First-principles data

| Compound | Space group | System | experiment | Functional | Remark | Result |
|---|---|---|---|---|---|---|
| zinc-blende MgSe | F-43m | +3% biaxial strain in the (001) plane, other dimensions held | unstrained MgSe (zincblende, F-43m): band gap = 4.0 eV | HSE06 hybrid DFT | - | theoretical bandgap 3.29 eV |
| intermetallic RuIr2 | No. 63 | - | - | DFT (PBEsol) | - | N(E) within ~0.4 eV of EF 1.016 states/eV per atom; isotropically averaged Drude plasma energy 7.953 eV; orientationally averaged ρλ figure of merit 4.677 10⁻¹⁶ Ω m² |
| ClHSZr | No. 160 | under uniaxial strain of +2.4% in the [1-100] direction, other dimensions fixed | - | r2SCAN+D3(BJ) | without LO-TO splitting | ω_max(Γ) 1317 cm-1 |
| C2Hf3N4V3 | No. 156 | with the lattice vectors of Ti3V3C2N4 | - | r2SCAN meta-GGA | - | N(E) within ~0.4 eV of EF 0.399 states/eV per atom |
| magnesium sulfide (MgS) | No. 186 | - | MgS (Fm-3m): highest zone-centre phonon = 240 cm⁻¹ (infrared spectroscopy) | DFT (PBEsol) | without LO-TO splitting | ω_max(Γ) 420 cm-1 |
| AlAsGa3N3 | No. 156 | +3.6% shear deformation between [1-100] and [11-20] | - | PET-OMat-S (machine-learned potential) | - | E(ε) − E(0) 3.218 meV per atom; τ 2.074 GPa |
| ordered Mg0.2Zn0.8Te | No. 119 | - | - | r2SCAN meta-GGA | - | hole effective mass mh* harmonically averaged over directions 0.277 mₑ |
| intermetallic YAgGa | No. 187 | - | - | DFT (PBEsol) | - | theoretical bandgap 0.00 eV |
| BiIn2S3SeY | No. 6 | - | - | r2SCAN meta-GGA | doubtful | zero-frequency electronic refractive index (directional average) 3.131 |
| dolomite C2CaMgO6 | No. 148 | +0.5% strain applied along the [0001] axis | unstrained C2CaMgO6 (R-3): volume = 10.69 Å³/atom (diffraction) | vdW-DF3-opt1 | - | average volume per atom 10.6 A^3/atom |
| titanium niobium aluminum nitride (Ti3NbAl2N2) | No. 156 | - | - | r2SCAN+SOC | - | N(E) within ~0.2 eV of EF 0.443 states/eV per atom |
| ScTi | P-6m2 | 1 + 1 superlattice | - | SevenNet-l3i5 (machine-learned potential) | - | VRH shear modulus G 27.59 GPa; modulus of elasticity (Hill average) 75.25 GPa; highest Γ-point phonon frequency of the simulation cell 135.4 cm-1; VRH Poisson's ratio 0.364; isotropic aggregate VP 5.857 km/s; polycrystalline transverse sound velocity 2.711 km/s |
| N2TeZr2 | No. 194 | - | - | revTPSS | - | average volume per atom 16.6 A^3/atom |
| Ga3AlN3P | P3m1 | - | - | r2SCAN meta-GGA | - | average volume per atom 13.2 A^3/atom |
| BaCa2MgO8Si2 | No. 147 | - | - | DFT (PBEsol) | - | enthalpy of formation -3.08 eV/atom |
| intermetallic CoPt2Cu | No. 123 | - | - | optPBE-vdW | - | magnetization M 0.63 Bohr magnetons per atom |
| C4Mo2SiZr | No. 156 | +0.5% biaxial strain parallel to (10-10) | - | DFT (PBEsol) | - | average volume per atom 12.7 A^3/atom |
| Cu2CdSiS3Se | Cm | - | - | AK13 | - | hole effective mass mh* harmonically averaged over directions 0.797 mₑ |
| Be2N3P | No. 36 | - | - | DFT (PBEsol) | - | zero-frequency electronic refractive index (directional average) 2.162 |
| intermetallic HfTi2V6Mn3 | No. 71 | -2.4% biaxial strain parallel to (001) | - | HISS | - | N(E) within ~0.4 eV of EF 0.582 states/eV per atom; E(ε) − E(0) 21.61 meV per atom; mean in-plane stress σ∥ (positive = tensile) -11.04 GPa |
| Na2OPbTe | No. 123 | - | - | evGW0@r2SCAN | - | theoretical Eg (direct) 0.268 eV; optical transition energy (median) 2.422 eV |
| GeHgO3 | No. 167 | - | - | MACE-MPA-0 (machine-learned potential) | - | VRH shear modulus G 77.13 GPa; modulus of elasticity (Hill average) 200.5 GPa; highest Γ-point phonon frequency of the simulation cell 605.3 cm-1; VRH Poisson's ratio 0.299; isotropic aggregate VP 5.356 km/s; polycrystalline transverse sound velocity 2.866 km/s |
| Ba2Cu2O3 | C2/m | - | - | DFT (PBEsol) | - | conduction-band effective mass 0.87 mₑ |
| CaAlGa3O7 | P1 | +2% uniaxial strain along [010] | - | HSE06 hybrid DFT | - | cell length a 5.566 Å; length of lattice vector b 8.101 Å; lattice constant c 7.896 Å; crystal density 4.020 g cm⁻³; mean nearest-neighbour distance 1.838 Å; shortest O nearest-neighbour distance 1.730 Å |